Computed values

formula & symmetry & method & result & observed \\
\hline
Li$_6$Rb$_5$B$_{11}$O$_{22}$ & C2 & r²SCAN & volume per atom 12.4 A^3/atom & volume = 12.34 Å³/atom (153 K, diffraction) \\
La3YSe4 & Cmmm & r²SCAN+rVV10 & lightness (L*) 63; a* coordinate in CIELAB color space 3; CIELAB b* (+ yellow, − blue) 25; CIELAB chroma 25 & - \\